First-principles data

Calculations on PbMg5S4Se2 in P3m1 with r²SCAN yield an E_form of -1.40 eV/atom.
With HSE06, we obtain for Ag3Cu5 in P2/m (-1.5% biaxial strain in the (001) plane) a computed E_g of 0.00 eV.
With BEEF-vdW, we obtain for Sc2CdGa2 in P4/mbm (remark: doubtful: it relaxed to a cell whose proportions differ from the given one's by over 8%) a volume per atom of 20.1 Å³/atom.
Calculations on MgLa3Ru in Pm-3m (constrained to the MgLa3Fe lattice) with r²SCAN yield a density of states N(E) averaged over approximately E_F ± 0.2 eV of 0.934 states/eV per atom.
With r²SCAN, we obtain for Mn8Sn in I4/mmm (+2% [001] uniaxial strain) a computed E_g of 0.00 eV.
Calculations on Ru2CuAl6 in C2/c (-1% [010] uniaxial strain) with r²SCAN yield a density of states N(E) averaged over approximately E_F ± 0.4 eV of 0.447 states/eV per atom, a strain energy of 0.468 meV atom⁻¹ and a uniaxial stress σ (positive in tension) of -0.854 GPa.
With mBJ, we obtain for InBiTa2O8 in I-4 (remark: doubtful) a conduction-band effective mass of 1.29 m_0.
With r²SCAN, we obtain for HfSn3S7Se in R3m an E_form of -0.77 eV/atom.
Calculations on ZrNiGe in Pnma (uniaxial ε_[010] = +2%, ε_⊥ = 0) with PBEsol yield a computed E_g of 0.00 eV.
Calculations on ordered InP0.25As0.25Sb0.5 in Aem2 with PBEsol yield an E_form of -0.12 eV/atom.
With r2SCAN+D3(BJ), we obtain for N in P63/mmc (-1% biaxial strain in the (0001) plane) a computed E_g^dir of 7.433 eV. Measurements on N2 (Pa-3) find an optical gap of 8.5 eV (film, 6 K, VUV absorption).
With PBEsol, we obtain for ordered SrAgP0.5Sb0.5 in P-6m2 (biaxial ε_∥ = +1.5%, (10-10) plane) (remark: doubtful: the average over energy may be far from the value at the Fermi level itself, and can even change the other way) a density of states N(E) averaged over approximately E_F ± 0.2 eV of 0.054 states/eV per atom.
With HSE06+D3, we obtain for ordered Ga0.5Al0.5Se0.875S0.125 in P3m1 (biaxial ε_∥ = +1.5%, (0001) plane) a computed E_g of 1.68 eV.
Calculations on Sc4Pd3 in R-3m with SevenNet-0 (machine-learned potential) yield an elastic constant C44 of 18.69 GPa, a VRH Poisson's ratio of 0.421, a speed of sound (longitudinal, polycrystalline) of 4.318 km s⁻¹, a v_t (polycrystal) of 1.596 km s⁻¹ and a Debye temperature from elastic constants of 198.3 K.
Calculations on La3Pt2N3P2 in I4/mmm (constrained to the La3Ni2N3P2 lattice) with r²SCAN yield a mean nearest-neighbour distance of 2.104 Å and an avg. NN distance at the Pt site (4 neighbors) of 2.341 Å.
Calculations on C10H6Cl2AuI4N2 in P-1 with HSE06+D3(BJ) yield a volume per atom of 17.3 Å³/atom.
Calculations on Mg2ZrTiIr2Zn2 in P-4m2 with PBEsol yield an E_form of -0.45 eV/atom.
Calculations on Mg3Zn4STe6 in R3m with r²SCAN yield a harmonic mean of the directional hole effective masses of 0.380 m_0.
Calculations on Mn2NiMoO6 in R3 (at 6 GPa) with r²SCAN (remark: doubtful) yield a volume per atom of 10.0 Å³/atom.
With PBEsol+DMFT, we obtain for CrPt4Pd3 in I4/mmm a largest long-lived d-shell local moment in the paramagnetic state of 3.197 Bohr magnetons and a largest equal-time local magnetic moment of any d shell of 3.507 Bohr magnetons.
Calculations on Pb7SnS6Se2 in C2/m with HSE06 yield a computed E_g of 0.67 eV.
With PBEsol+DMFT, we obtain for FeAl in Pm-3m a largest long-lived d-shell local moment in the paramagnetic state of 0.572 Bohr magnetons, a largest equal-time local magnetic moment of any d shell of 1.729 Bohr magnetons and a m*/m_band of 1.708.
With LDA, we obtain for C14H24Ge2 in C2/m (at 4 gigapascals) a computed E_g^dir of 4.165 eV.
Calculations on AgBGeO4 in I-4 with vdW-DF2 yield a volume per atom of 12.9 Å³/atom.
With PET-OMat-S (machine-learned potential), we obtain for MgCeRu2P2 in P-3m1 (remark: without LO-TO splitting) a highest optical phonon frequency at Γ of 385 cm-1.
With HISS, we obtain for CoNi4 in I4/m ([110]–[001] shear strain: +1.5%) a net magnetic moment μ of 0.97 μ_B/atom.
With MACE-MPA-0 (machine-learned potential), we obtain for ordered Cd0.5Hg0.5Se0.25Te0.75 in P3m1 a softest optical mode frequency at q = 0 (negative if unstable) of 20.28 cm-1.
Calculations on Pd5Ni in C2/m with PBEsol yield a calculated density of 11.68 g/cm3, a mean nearest-neighbour distance of 2.684 Å, a lattice parameter a of 4.685 Å, a lattice parameter b of 8.128 Å, a c of 4.674 Å and a conventional unit cell angle β of 109.3 deg.
With rMS-RPBEl, we obtain for CePt2Zn3 in P6/mmm (remark: doubtful: it includes the strain energy of another functional's geometry) an E_form of -0.68 eV/atom.
With r²SCAN, we obtain for Mn2PtIn3 in P4/mmm a calculated density of 9.902 g/cm3, a mean nearest-neighbour distance of 2.888 Å, a lattice parameter a of 3.075 Å, a c of 11.52 Å and an avg. NN distance at the Pt site (12 neighbors) of 2.931 Å.
Calculations on ThCuNO in P4/nmm with r²SCAN yield a volume per atom of 12.9 Å³/atom.
Calculations on Zr6FeCu5 in Immm with PBEsol yield a calculated density of 7.713 g/cm3, a mean nearest-neighbour distance of 2.726 Å, a lattice parameter a of 4.532 Å, a lattice parameter b of 6.479 Å, a c of 13.51 Å and an avg. NN distance at the Cu site (14 neighbors) of 2.967 Å.